At the DFT-PBEsol level, anatase-type SnO2 in I41/amd shows a theoretical density of 6.069 g/cc, a mean nearest-neighbor separation of 2.063 Å, an a-axis length of 4.012 Å, a cell length c of 10.25 Å and an average distance from the Sn site to its 5 nearest neighbors of 2.066 Å. In the lab, SnO2 (tetragonal, P42/mnm) shows a density of 7 g/cm³. At the DFT (r2SCAN) level, B₅AlN₆ in R3, #146 shows an orientationally averaged effective hole mass (harmonic average) of 0.742 m₀. At the MACE-MPA-0 (machine-learned potential) level, Fe2CoPt in Cmmm shows a ΔE_f of -0.08 eV atom⁻¹. At the DFT-PBEsol level, ordered PtS₀.₅Se₀.₅ in P6̄m2, #187 shows a ΔE_f of -0.02 eV atom⁻¹. At the DFT-PBE level, calcium lead fluoride (Ca₂PbF₆) in P3̄m1, #164 (-0.5% biaxial strain in the (11-20) plane) shows a lattice strain perpendicular to the (112̄0) planes of 0.529 %. At the DFT (r2SCAN) level, Ga₇BN₈ in Pm, #6 shows an electron effective mass m* of 0.22 m₀. At the DFT-PBE level, a sheet of molybdenum telluride (MoTe₂) shows a density of states N(E) averaged over approximately E_F ± 0.2 eV of 0.236 states/eV per atom. According to TPSS, zirconium molybdenum nitride (ZrMoN₂) in P6̄m2, #187 has a cell volume per atom of 12.9 Å^3/atom. At the vdW-DF level, potassium yttrium cobalt oxide (KYCo₂O₆) in P4/mmm, #123 shows a density of states N(E) averaged over approximately E_F ± 0.2 eV of 0.649 states/eV per atom, a spin polarization around the Fermi energy of -39.17 % and a highest spin magnetic moment among all atomic sites of 1.295 Bohr magnetons. According to WC, a sheet of CuO has a density of states N(E) averaged over approximately E_F ± 0.2 eV of 0.606 states/eV per atom. At the PET-OMat-S (machine-learned potential) level, hexagonal ReB₂ (-1% uniaxial strain along [1-100]) shows a cell volume per atom of 9.1 Å^3/atom. When unstrained ReB2 (P63/mmc) is measured, the volume is 9.08 Å³/atom (diffraction). According to DFT-PBEsol, InGa5N6 in P31m (-2% biaxial strain in the (10-10) plane) has an electron effective mass m* of 0.15 m₀.